Calculations on TiHfCSi [R3m] (at 6 GPa) with PBE yield a volume per atom of 14.0 Å^3/atom.

In experiments on YI3 (R-3), the volume is 42.23 Å³/atom (293 K, diffraction). Calculations on monoclinic YI3 [C2/m, No. 12] with MACE-MPA-0+D3(BJ) (machine-learned potential) yield a volume per atom of 42.1 Å^3/atom.

Calculations on tetragonal TiHfPb2O6 [P4mm, No. 99] with MACE-MPA-0 (machine-learned potential) yield a volume per atom of 14.0 Å^3/atom.

As measured, FeTi (Pm-3m) has a volume of 13.18 Å³/atom (diffraction). Calculations on cubic FeTi [Pm-3m, No. 221] with PBE yield a volume per atom of 12.8 Å^3/atom.

Calculations on InGa2N3 [I-4m2] with r2SCAN yield a volume per atom of 12.7 Å^3/atom.

Calculations on monoclinic In2GeSiO7 [Cm, No. 8] (biaxial ε∥ = +3.6%, (001) plane) with PBE yield a volume per atom of 13.3 Å^3/atom.

Calculations on triclinic LaYSiGeO7 [P1, No. 1] (biaxial ε∥ = +1.2%, (010) plane) with PBEsol yield a volume per atom of 14.3 Å^3/atom.

With rigid-ion Morse (force field), we obtain for orthorhombic Ti3Ca2BaO9 [Cmmm, No. 65] a volume per atom of 11.9 Å^3/atom.

Calculations on hexagonal TaSTe [P-6m2, No. 187] with PBE+D3(BJ) yield a volume per atom of 21.5 Å^3/atom.

With PBE+U, we obtain for orthorhombic V2Fe2CoO8 [Cmce, No. 64] a volume per atom of 11.8 Å^3/atom.

Calculations on trigonal HgCd2SeTe2 [P3m1, No. 156] with PET-OMat-S+D3(BJ) (machine-learned potential) yield a volume per atom of 32.8 Å^3/atom.

With PET-OMat-S (machine-learned potential), we obtain for CoAuAg2 [Pmm2] a volume per atom of 16.3 Å^3/atom.